Computed values

KI (Fm-3m) by HSE06@PBE -> calculated smallest direct gap 4.830 eV; vs expt.: band gap = 6.17 eV
zirconium nitride bromide, sheet, isotropic in-plane strain of -1% by DFT (PBEsol) -> calculated smallest direct gap 2.055 eV
rutile titanium dioxide (#136), under uniaxial strain of +1% in the [001] direction by HSE06 hybrid DFT -> calculated smallest direct gap 3.370 eV; vs expt.: unstrained TiO2 (rutile, P42/mnm): smallest direct gap = 3.2 eV
WMo2S4Se2 (#156), under uniaxial strain of +2.25% in the [1-100] direction by PBE0@PBE -> calculated smallest direct gap 2.183 eV
NaClF2 (#166) by GW (G0W0@PBE) -> calculated smallest direct gap 7.244 eV
BaSrTi2O6 (P4/mmm), +2.4% uniaxial strain along [100] by GW (G0W0@PBE) -> calculated smallest direct gap 3.168 eV; vs expt.: BaSrTi2O6 (alloy, Pm-3m): smallest direct gap = 3.96 eV (film, optical transmittance)
InGa2AlO6 (R3) by PBE+D3(BJ) -> calculated smallest direct gap 2.544 eV
ordered Si0.5Ge0.5 (#187) by GW (G0W0@PBE) -> calculated smallest direct gap 1.106 eV
In4Al2As5Sb (#8), under biaxial strain of +2% in the (100) plane by SCAN -> calculated smallest direct gap 0.226 eV
MgSn5O6, sheet by PBE0@PBE -> calculated smallest direct gap 4.410 eV
LiBaGaP2 (#119), under uniaxial strain of -1% in the [001] direction by DFT (PBEsol) -> calculated smallest direct gap 0.319 eV
MgCd2SSe2 (Imm2), -1.2% biaxial strain in the (001) plane by AM05 -> calculated smallest direct gap 1.263 eV
ordered In0.5GaAl0.5S3 (#146) by HSE06@PBE -> calculated smallest direct gap 2.325 eV
ScBN2 (Cm) by PBEsol0 -> calculated smallest direct gap 2.394 eV
Sc2Ge2Se5 (P-3m1) by rev-vdW-DF2 -> calculated smallest direct gap 0.817 eV
PbCdSe2 (#156), in the PbCdS2 lattice by DFT-LDA -> calculated smallest direct gap 1.146 eV
B1 lithium fluoride, under biaxial strain of -0.5% in the (001) plane by HSE06@PBE -> calculated smallest direct gap 11.08 eV; vs expt.: unstrained LiF (Fm-3m): band gap = 13.7 eV (single crystal, direct)
GeSi5 (#119), pressure: 1 GPa by GFN1-xTB (tight binding) -> calculated smallest direct gap 0.466 eV
ordered Cd0.8Hg0.2Te (#44), under uniaxial strain of +1.5% in the [100] direction, other dimensions fixed by HSE06@PBE -> calculated smallest direct gap 0.922 eV; vs expt.: unstrained Cd0.8Hg0.2Te (alloy, F-43m): band gap = 1.05 eV (300 K, optical transmission)
GeSiO4 (P312) by r2SCAN meta-GGA -> calculated smallest direct gap 5.082 eV
NaAgS (Pnma), at 2 GPa by DFT-LDA -> calculated smallest direct gap 0.189 eV
ordered Sn0.25Si0.75O2 (#71) by LAK -> calculated smallest direct gap 4.715 eV
SnPbSSe (#160) by GW (G0W0@PBE) -> calculated smallest direct gap 0.234 eV
In5GaTe2Se4, sheet by DFT (PBEsol) -> calculated smallest direct gap 1.102 eV
cubic zinc sulphide by HSE06@PBE -> calculated smallest direct gap 3.406 eV; vs expt.: band gap = 3.66 eV (β)
Ga3AlO6 (R3), -1.5% biaxial strain in the (0001) plane by PBE0@PBE -> calculated smallest direct gap 5.740 eV; vs expt.: Al0.5Ga1.5O3 (alloy, monoclinic beta, C2/m): band gap = 5.15 eV (film, XPS energy loss onset)
In4AlGaSe3S3 (#8) by HSE06 hybrid DFT -> calculated smallest direct gap 2.128 eV
copper(I) bromide-IV by GW (G0W0@PBEsol) -> calculated smallest direct gap 1.756 eV; vs expt.: CuBr (F-43m): optical gap = 2.97 eV (the lowest exciton, extrapolated to 0 K)
ordered CdS0.4Se0.2Te0.4 (#160), under biaxial strain of +1% in the (0001) plane by DFT (PBE) (remark: doubtful: the gap is so narrow that the bands may be crossed or inverted) -> calculated smallest direct gap 0.016 eV
GaAl5P3As3 (#156) by r2SCAN+rVV10 -> calculated smallest direct gap 1.962 eV
SnCSi2O8 (C2), +3% biaxial strain in the (010) plane, other dimensions held by PBE+D3(BJ) -> calculated smallest direct gap 2.874 eV
Au3PS3 (R3c), on the lattice of Ag3PS3 by MS2 -> calculated smallest direct gap 2.035 eV